Computed values

Q: What does r2SCAN give for the Rb$_{2}$CO$_{3}$ (10$\bar{1}$1) surface (P6$_{3}$/mcm, hexagonal) (d$_{slab}$ = 4.1 Å)?
A: The electron affinity is 0.35 eV.

Q: What does PBEsol give for a two-dimensional (2D) nanosheet of ordered HfSe$_{1.5}$S$_{0.5}$ (Cm, monoclinic) (1-layer-thick film)?
A: The electron affinity is 5.19 eV.

Task: estimate the rSCAN result for the ordered Sb$_{2}$Se$_{1.5}$Te$_{1.5}$ (010) surface (C2/m, monoclinic) (d$_{slab}$ = 4.2 Å) (remark: doubtful: it includes the strain energy of another functional's geometry).
Answer: surface energy γ 0.10 J/m2

Q: What does revPBE give for FeCo$_{2}$Ni (R3m, rhombohedral)?
A: The net spin moment is 1.61 μ_B/atom.

Task: estimate the r2SCAN result for the (010) surface of Ta2O5 (Cmmm) (6.5 Å film).
Answer: surface energy γ 0.82 J/m2

Task: estimate the PBEsol result for the Fe$_{3}$Sn (0001) surface (P6$_{3}$/mmc, hexagonal) (d$_{slab}$ = 6.4 Å).
Answer: net spin moment 1.72 μ_B/atom

Task: estimate the PBE+D3(BJ) result for a two-dimensional (2D) nanosheet of Cu$_{2}$WS$_{2}$Se$_{2}$ (P2, monoclinic) (1-layer-thick film).
Answer: electron affinity 3.95 eV

Q: What does PBE give for CoCu (P63/mmc)?
A: The D(E) averaged from about 0.2 eV below to about 0.2 eV above E$_{F}$ is 0.932 states/eV per atom, the average band velocity magnitude at E$_{F}$ is 3.481 10⁵ m/s, the spin polarization near the Fermi level is -66.09 % and the largest single-site spin moment (m$_{max}$) is 1.699 μB.

Q: What does PET-OMAD-S (machine-learned potential) give for the neutral As vacancy (site 2 of 2) in ordered Ba$_{0.5}$Sr$_{0.5}$Pd$_{2}$As$_{2}$ (C2/m, monoclinic) (30-atom cell, chemical potentials of the pure elements)?
A: The formation enthalpy is 1.74 eV.

Task: estimate the PBE result for a neutral Mg vacancy in MgZnO2 (P-4m2) (32-atom cell).
Answer: total spin moment per cell 2 μB and largest single-site spin moment (m$_{max}$) 0.337 μB

Task: estimate the WC result for the (100) surface of CaAg (Cmcm) (8.2 Å film) (remark: doubtful).
Answer: D(E) averaged from about 0.2 eV below to about 0.2 eV above E$_{F}$ 0.627 states/eV per atom

Task: estimate the rSCAN result for Zr3MoN4 (P-6m2).
Answer: D(E) averaged from about 0.4 eV below to about 0.4 eV above E$_{F}$ 0.509 states/eV per atom

Q: What does PBE give for the (010) surface of diaspore (HAlO2) (Pnma) (4.3 Å film)?
A: The computed band-gap energy is 3.91 eV.

Q: What does PBEsol give for the neutral Hf vacancy (next to 6 N) in Hf$_{4}$CN$_{3}$ (Pm$\bar{3}$m, cubic) (32-atom cell, chemical potentials of the pure elements)?
A: The formation enthalpy is 3.12 eV.

Task: estimate the PBE result for the baddeleyite-type TiO$_{2}$ (010) surface (P2$_{1}$/c, monoclinic) (d$_{slab}$ = 4.9 Å).
Answer: electron affinity 3.80 eV
In the lab, TiO2 (phase not stated) shows an electron affinity of 4.2 eV (approximate, solar cell photoanode).

Task: estimate the LAK result for Pt$_{3}$Li$_{2}$ (C2/m, monoclinic) (remark: doubtful).
Answer: D(E) averaged from about 0.4 eV below to about 0.4 eV above E$_{F}$ 0.376 states/eV per atom

Q: What does LDA give for As-site Si (site 3 of 3) in Ga$_{6}$PNAs$_{3}$Sb (P1, triclinic) (substituted fraction x = 1/12)?
A: The D(E) averaged from about 0.4 eV below to about 0.4 eV above E$_{F}$ is 0.110 states/eV per atom.

Task: estimate the PBE result for the (110) surface of orthorhombic tridymite (SiO$_{2}$) (C222$_{1}$, orthorhombic) (d$_{slab}$ = 4.4 Å).
Answer: ionisation energy 8.34 eV
In experiments on SiO2 (amorphous), the ionisation energy is 9.4 eV.

Task: estimate the PET-OMat-S (machine-learned potential) result for the (100) surface of Ag2CeYSe4 (C2/m) (18.5 Å film).
Answer: surface energy γ 0.11 J/m2

Q: What does PBE give for the neutral Sn vacancy in K$_{4}$SnTe$_{4}$ (P$\bar{4}$3m, cubic) (36-atom cell, chemical potentials of the pure elements) (remark: doubtful: it includes the strain energy of another functional's geometry)?
A: The formation enthalpy is 3.08 eV.

Task: estimate the revPBE+D3(BJ) result for a two-dimensional (2D) nanosheet of ordered BiSbTe$_{0.5}$Se$_{2.5}$ (remark: doubtful: it includes the strain energy of another functional's geometry).
Answer: enthalpy of formation -0.16 eV/atom

Q: What does r2SCAN give for Mg$_{2}$ZnO$_{3}$ (Immm, orthorhombic) (remark: doubtful: it includes the strain energy of another functional's geometry)?
A: The enthalpy of formation is -2.49 eV/atom.

Task: estimate the PBE result for O-site F in t-HfO$_{2}$ (12.5% F-doped).
Answer: c lattice constant 5.200 Å, ⟨d⟩ from the doped site to its 2 NNs 2.214 Å and lattice volume change on a per-atom basis 0.869 %

Q: What does HSE06@PBE give for Ga-site In (site 2 of 2) in GaAl$_{2}$N$_{3}$ (P3m1, trigonal) (substituted fraction x = 1/8)?
A: The computed largest spacing between adjacent energy levels near the Fermi level is 3.813 eV and the computed energy gap between occupied and unoccupied states is 3.813 eV.
When GaAl2N3 (alloy, P63mc) is measured, the band gap is 4.87 eV (film, optical transmittance and reflectance).

Task: estimate the RPBE result for the B11 TiCu (100) surface (d$_{slab}$ = 6.2 Å).
Answer: electron work function 3.43 eV

Q: What does PBE+D3(BJ) give for ReSTe (R3m, rhombohedral)?
A: The enthalpy of formation is -0.09 eV/atom.

Q: What does revTPSS give for VNbC$_{2}$ (R$\bar{3}$m, rhombohedral)?
A: The D(E) averaged from about 0.4 eV below to about 0.4 eV above E$_{F}$ is 0.457 states/eV per atom.

Q: What does PBEsol give for ordered Cd$_{0.25}$Mg$_{0.5}$Zn$_{0.25}$O (Pm, monoclinic)?
A: The mean separation ⟨d⟩ between zinc and its 4 closest neighbors is 2.011 Å and the mean separation ⟨d⟩ between magnesium and its 4 closest neighbors is 1.979 Å.

Q: What does LDA give for Al substituting for Ge in GeSi7 (R3) (1 in 4)?
A: The D(E) averaged from about 0.4 eV below to about 0.4 eV above E$_{F}$ is 0.141 states/eV per atom.

Q: What does optB86b-vdW give for PdNiSi2 (Pmn21)?
A: The D(E) averaged from about 0.2 eV below to about 0.2 eV above E$_{F}$ is 0.290 states/eV per atom.

Task: estimate the PBE result for a neutral Ta-on-Ti antisite defect in TiTaNbC$_{3}$ (Cm, monoclinic) (24-atom supercell at +0.75% (10$\bar{1}$0) epitaxial strain).
Answer: D(E) averaged from about 0.4 eV below to about 0.4 eV above E$_{F}$ 0.317 states/eV per atom

Q: What does rigid-ion Morse (force field) give for Ti$_{2}$GeO$_{6}$ (C2, monoclinic) (remark: doubtful)?
A: The Voigt–Reuss–Hill shear modulus is 18.64 GPa, the modulus of elasticity (Hill average) is 52.48 GPa, the maximum zone-centre phonon frequency ω$_{max}$ of the modelled cell is 1006 1/cm, the formation energy referenced to the P3121 phases of GeO$_{2}$ and TiO$_{2}$ is 1.002 meV/atom, the ν (Hill average) is 0.407 and the polycrystalline P-wave velocity is 6.724 km/s.